Benchmark for Cu(NH3)2CO3 (P21/c)

### Volume
| source | value | notes |
|---|---|---|
| r2SCAN+U+rVV10 | 8.1 Å³/atom | calculated |
| r2SCAN+rVV10 | 8.09 Å³/atom | calculated |
| lab | 8.48 Å³/atom | diffraction |